## C49 hafnium disilicide, spin-orbit: if heavy
Eliashberg theory (on r²SCAN's linear response, with PBEsol's spin-orbit correction) results
superconducting transition temperature from isotropic Eliashberg theory: 0.0 K
anisotropic Eliashberg T<sub>c</sub> (r2SCAN, with any spin-orbit correction): 0.0 K
λ<sub>e</sub>-ph: 0.26
Allen-Dynes logarithmic average frequency ω<sub>ln</sub> (r2SCAN, any SOC correction included): 23.6 meV
γ (r2SCAN, with SOC correction if any): 1.96 mJ/(mol K²)
λ × mean-squared phonon energy from r2SCAN (SOC correction included, if any): 232 meV²

## indium monotelluride-II, spin-orbit: if heavy
Eliashberg theory (on r²SCAN's linear response, with PBEsol's spin-orbit correction) results
superconducting transition temperature from isotropic Eliashberg theory: 3.5 K
anisotropic Eliashberg T<sub>c</sub> (r2SCAN, with any spin-orbit correction): 3.6 K
λ<sub>e</sub>-ph: 0.81
Allen-Dynes logarithmic average frequency ω<sub>ln</sub> (r2SCAN, any SOC correction included): 8.2 meV
γ (r2SCAN, with SOC correction if any): 3.77 mJ/(mol K²)
clean-limit London penetration depth (r2SCAN, with any spin-orbit correction): 40 nm
measured: superconducting temperature 2.2 K (B1), electron–phonon coupling constant 0.63 (cubic rocksalt, by McMillan's formula, specific heat with McMillan formula)

## Nb<sub>2</sub>Ti<sub>2</sub>C<sub>3</sub>Cl<sub>2</sub> [P-3m1]
isotropic Eliashberg theory in PBEsol results
superconducting transition temperature from isotropic Eliashberg theory: 1.9 K

## Al<sub>2</sub>Y<sub>6</sub>C [Fm-3m], spin-orbit: if heavy
isotropic Eliashberg theory in r²SCAN results
superconducting transition temperature from isotropic Eliashberg theory: 0.6 K

## LaRhSi [P213], spin-orbit: if heavy
isotropic Eliashberg theory in r²SCAN results
superconducting transition temperature from isotropic Eliashberg theory: 0.0 K
measured: superconducting temperature 4.35 K (cubic)

## Nb<sub>4</sub>ScC<sub>4</sub>N [P4/nmm]
isotropic Eliashberg theory in r²SCAN results
superconducting transition temperature from isotropic Eliashberg theory: 10.6 K

## NaC<sub>6</sub> [P2/m], spin-orbit: if heavy
isotropic Eliashberg theory in r²SCAN results
superconducting transition temperature from isotropic Eliashberg theory: 33.9 K

## Zr<sub>3</sub>ON<sub>3</sub> [I-43m], spin-orbit: if heavy
isotropic Eliashberg theory in r²SCAN results
superconducting transition temperature from isotropic Eliashberg theory: 8.5 K

## PSe2 [P-3m1], spin-orbit: if heavy
isotropic Eliashberg theory in r²SCAN results
superconducting transition temperature from isotropic Eliashberg theory: 2.5 K

## Bi<sub>2</sub>Tl [P6/mmm]
isotropic Eliashberg theory in PBEsol results
superconducting transition temperature from isotropic Eliashberg theory: 4.5 K
measured: superconducting temperature 6.2 K (by resistivity, magnetisation and heat capacity, on a polycrystal)

## Ru<sub>2</sub>Sc<sub>2</sub>La<sub>2</sub>KAs<sub>2</sub>O<sub>5</sub> [I4/mmm]
isotropic Eliashberg theory in r²SCAN results
superconducting transition temperature from isotropic Eliashberg theory: 0.0 K

## Zr<sub>5</sub>N<sub>4</sub> [I4/m], spin-orbit: if heavy
isotropic Eliashberg theory in r²SCAN results
superconducting transition temperature from isotropic Eliashberg theory: 11.2 K